Compound & Space group & Case & Theory & Remark & Result & measured \\
\hline
Sr$_2$Zn$_3$Al$_5$ & P$\bar{4}$m2 & neutral Al antisite on the Zn site (4-fold site), 30 atoms/cell & r²SCAN & - & mean outward shift of the defect site's first shell of neighbours 0.027 Å; largest shift of a host atom 0.036 Å & - \\
Sr2SbBr & I41/amd & - & r²SCAN & doubtful & mean electron effective mass 0.40 m_e & - \\
(110) Y$_5$Zn surface & P4/mmm & film 5.0 angstroms in thickness & GGA-PBEsol & - & work function 2.97 eV & - \\
TiTa2NbC4 & P4mm & Mo substituting for Ta (site 1 of 2), 1 in 8 & r2SCAN+SOC & - & density of states within about 0.4 eV of the Fermi level 0.311 states/eV per atom & - \\
Cr$_2$CuC & Pmmn & - & LDA & doubtful: it includes the strain energy of another functional's geometry & formation energy 0.12 eV/atom & - \\
Ni$_{12}$AlSi$_3$ & P4/mmm & - & HSE & - & formation energy -0.39 eV/atom & - \\
CdHg$_2$SeTe$_2$ & I$\bar{4}$m2 & - & mBJ & - & computed widest gap near the Fermi level 0.491 eV; computed gap between filled and empty levels 0.491 eV & - \\
(100) Mg$_2$ZnO$_3$ surface & P4/nmm & film 9.0 angstroms in thickness & HSE & - & mean distance to the nearest neighbour 2.034 Å; distance between the film's outermost nuclei 7.512 Å; shortest distance between two atoms 1.979 Å & - \\
Bi$_3$InS$_6$ & Cmc2$_1$ & F-for-S substitution (site 1 of 4), substitution level 1/24 & GGA-PBEsol & doubtful & substitution energy -1.69 eV & - \\
MgPt8 & I4/mmm & - & r²SCAN & - & density of states within about 0.2 eV of the Fermi level 0.890 states/eV per atom & - \\
MnPt3O8 & - & neutral O vacancy (next to 3 Pt) in a sheet, 36-atom cell & r2SCAN+rVV10 & not the ground state & net spin moment of the cell 9 μB; largest spin moment on one atom 2.752 μB & - \\
La$_2$YIrO$_7$ & Ama2 & - & SevenNet-0 (machine-learned potential) & - & shear modulus (Hill average) 53.63 GPa; Young's modulus (Hill average) 140.8 GPa; highest zone-centre vibration of the computed cell 591.6 cm⁻¹; Poisson's ratio (Hill average) 0.313; longitudinal speed of sound in a polycrystal 5.259 km/s; transverse speed of sound in a polycrystal 2.745 km/s & - \\
ZrTi$_3$NbN$_5$ & R3m & neutral N vacancy (site 2 of 5), 40 atoms/cell & r2SCAN+D3(BJ)-ATM & - & density of states within about 0.4 eV of the Fermi level 0.401 states/eV per atom & - \\
Sn$_3$Ge$_4$Si$_5$ & Cm & neutral Ge vacancy (site 3 of 4), 24-atom supercell, elemental reference states & LDA & doubtful: it includes the strain energy of another functional's geometry & formation energy 1.66 eV & - \\
MoRu2Al & P4/mmm & (110) surface, 8.4 Å film & GGA-PBEsol & - & surface energy 2.75 J/m2 & - \\
Zr$_5$Ge$_3$N & P6$_3$/mcm & P-for-N substitution, substitution level 1/4 & r2SCAN+SOC & - & density of states within about 0.4 eV of the Fermi level 0.427 states/eV per atom & - \\
Ta$_3$Ti$_2$V$_2$C$_7$ & R$\bar{3}$m & Ge-for-C substitution (next to 3 Ta and 3 Ti), 14.3% Ge doping & HSE & - & density of states within about 0.4 eV of the Fermi level 0.326 states/eV per atom & - \\
wurtz-stannite Ag$_2$CdGeS$_4$ & - & - & PET-OMAD-S+D3(BJ) (machine-learned potential) & - & volume 21.5 Å³/atom & - \\
(101) Zr$_4$AlAs surface & P4/mcc & film 8.4 angstroms in thickness & HISS & - & density of states within about 0.2 eV of the Fermi level 0.550 states/eV per atom & - \\
MnPd3Au2Ni6 & Pmm2 & - & GGA-PBEsol & - & volume 12.9 Å³/atom & - \\
Sr$_5$Si$_2$As & I4/mcm & neutral interstitial As, 32-atom supercell, elemental reference states & PET-MAD-S 1.6 (machine-learned potential) & - & formation energy -1.16 eV & - \\
BaIn$_2$O$_4$ & Fd$\bar{3}$m & neutral O vacancy, 28 atoms/cell & HSE & - & computed widest gap near the Fermi level 1.843 eV; computed gap between filled and empty levels 1.843 eV & undoped BaIn2O4 (monoclinic, P21/c): band gap = 2.8 eV (powder, diffuse reflectance) \\
(001) ZnVO$_3$ surface & P$\bar{1}$ & film 5.0 angstroms in thickness & GGA-PBEsol & - & net magnetic moment 0.20 μB/atom & - \\
(001) Hf$_2$ZnC surface & Cmcm & film 8.9 angstroms in thickness & r²SCAN & - & computed band gap 0.00 eV & - \\
YScCS & R3m & N substituting for C, 1 in 13 & r2SCAN+rVV10 & - & substitution energy -2.86 eV & - \\
Sc3Fe8Ga & Cm & Os substituting for Fe (site 1 of 4), 1 in 24 & GGA-PBEsol & doubtful: it relaxed to a cell whose proportions differ from the given one's by over 8% & substitution energy 0.15 eV & - \\
Pb$_8$Se$_3$Te$_5$ & P2/m & - & r²SCAN & - & mean electron effective mass 0.16 m_e & - \\
(010) Sc$_4$GaN$_5$ surface & Immm & film 6.7 angstroms in thickness & r²SCAN & - & mean distance to the nearest neighbour 2.181 Å; distance between the film's outermost nuclei 4.468 Å; shortest distance between two atoms 2.108 Å & - \\
TaNbPt4Al10 & Cmmm & - & HSE & - & density of states within about 0.4 eV of the Fermi level 0.311 states/eV per atom; shear modulus (Hill average) 69.20 GPa; Young's modulus (Hill average) 179.6 GPa; highest zone-centre vibration of the computed cell 417.8 cm⁻¹; Poisson's ratio (Hill average) 0.298; longitudinal speed of sound in a polycrystal 5.164 km/s & - \\
Co$_3$PtPd & R3m & - & optPBE-vdW & - & density of states within about 0.2 eV of the Fermi level 1.000 states/eV per atom; spin polarisation near the Fermi level -68.27 %; largest spin moment on one atom 1.848 μB & - \\
Ba$_4$Ta$_2$O$_9$ & P6$_3$/m & H-for-O substitution (5-fold site), substitution level 1/18 & r2SCAN+D3(BJ)-ATM & - & net spin moment of the cell 1 μB; largest spin moment on one atom 0.148 μB & - \\
MgMn$_2$SnO$_6$ & R3 & neutral Mn vacancy (site 1 of 2), 40-atom supercell, elemental reference states & GGA-PBEsol & - & formation energy 1.81 eV & - \\